First-principles data

According to r²SCAN+rVV10, S5SiTi2 (space group C2/m, #12) (remark: the magnetic order is undecided) has a largest local moment of 0.28 μB, a Js of 0.04 T, an abs((N_↑ − N_↓)/(N_↑ + N_↓)) at EF of 30 % and an energy advantage of parallel spin alignment over the best alternative arrangement of -1 meV per magnetic atom. According to r²SCAN+U+rVV10, Ta2MoO7 (tantalum molybdenum oxide) (space group Pnna, #52) has a crystallographic density Dx of 8.03 g/cc and a formation energy ΔEcp relative to the most competing phases of 37 meV/atom. At the r²SCAN+U+rVV10 level, Mg2MnSnO6 (magnesium manganese tin oxide) (space group R-3, #148) shows a theoretical minimum vertical gap between the valence and conduction bands of 2.76 eV. According to DFT-r2SCAN, CrMn3Al2B4 (chromium manganese aluminum boride) (space group Pmm2, #25) has a crystallographic density Dx of 5.51 g/cc, a formation energy ΔEcp relative to the most competing phases of 18 meV/atom, a crystal binding energy relative to isolated atoms of 4.89 eV atom⁻¹ and an electronic density of states at the Fermi level N(EF) of 0.35 per eV per atom. According to SCAN, WTc2O7 (space group I-4m2) has a formation energy per atom of -1.67 eV atom⁻¹. At the r²SCAN+rVV10 level, Ru3AlSn4 intermetallic (space group P-4n2, #118) (spin-unpolarized) shows a V/N of 17.9 Å³ per atom. At the r²SCAN+U level, KMn4F12 (potassium manganese fluoride) (space group R-3, #148) shows a bulk modulus B0 of 61 GPa. According to r²SCAN+rVV10, β-AgIO3 has a formation energy per atom of -0.37 eV atom⁻¹. Measurements on AgIO3 (Pca21) find a formation enthalpy of -171 kJ/mol, or -0.355 eV per atom (at 298 K, from a thermochemical table). At the DFT-r2SCAN level, Ti2CuZn3 intermetallic (space group P63/mmc, #194) shows a crystallographic density Dx of 6.84 g/cc, a formation energy ΔEcp relative to the most competing phases of -7 meV/atom, a crystal binding energy relative to isolated atoms of 3.21 eV atom⁻¹ and an electronic density of states at the Fermi level N(EF) of 0.47 per eV per atom. At the r²SCAN+DMFT at 600 K with a fixed double counting level, Ti3Mn3N (titanium manganese nitride) (space group Fd-3m, #227) (double counting: fixed, bands: r2scan, kelvin: 600) shows a smaller of the magnetic-ion shares of the valence and conduction band edge states in DMFT, taken as 0 when no gap exists or a wide band sets it of 0.00 %. According to r²SCAN+U, Ni2HfO5 (nickel hafnium oxide) (space group Cmcm, #63) has a largest local moment of 1.20 μB, a Js of 0.25 T, an abs((N_↑ − N_↓)/(N_↑ + N_↓)) at EF of 100 % and an energy advantage of parallel spin alignment over the best alternative arrangement of 21 meV per magnetic atom. At the r²SCAN+U level, Fe2GaO4 (iron gallium oxide) (space group P41, #76) shows a modulus of rigidity (G) of 75 GPa and a Young modulus of 199 GPa.